Calculated properties

Na2Ba2B10O17(OH)2 (space group C2, No. 5) / r2SCAN meta-GGA / magnetic moment: 0.00 μB per atom
Na3Mn2AuO6 (space group P-1, No. 2) / r²SCAN+U+rVV10 / formation energy: -1.66 eV per atom
Ba2HfTaO6 (space group Fm-3m, No. 225) / r2SCAN meta-GGA / density: 8.59 g/cm³ / energy above competing phases: 34 meV/atom / cohesive energy: 6.92 eV/atom / states at Fermi level: 0.21 per eV per atom
Li3BaMg2Sb3 (space group P-4m2, No. 115) / HSEsol / formation energy: -0.80 eV per atom
Rb2TlSbCl6 (space group Fm-3m, No. 225) / r2SCAN meta-GGA / volume: 35.7 Å³ per atom
W2Be2Si (space group I4/mmm, No. 139) / r2SCAN meta-GGA / volume: 12.7 Å³ per atom
vacancy-ordered double perovskite potassium hexabromopalladate(IV) / rev-vdW-DF2 / density: 4.13 g/cm³
LiNbSe2 (space group P31m, No. 157) / r2SCAN meta-GGA / formation energy: -1.19 eV per atom
NaAg3F4 (space group Pm-3m, No. 221) / r2SCAN meta-GGA / magnetic moment: 0.00 μB per atom
MgAlSiN3 (space group Cc, No. 9) / DFT (PBE) / magnetic moment: 0.00 μB per atom
lithium aluminate (space group I4_1/amd, No. 141) / DFT (PBE) / volume: 8.1 Å³ per atom; vs lab value: LiAlO2 (P41212): volume = 10.52 Å³/atom (diffraction)
NiPt(CN)6 (space group Fm-3m) / r2SCAN meta-GGA / density: 2.42 g/cm³ / energy above competing phases: 349 meV/atom / cohesive energy: 5.73 eV/atom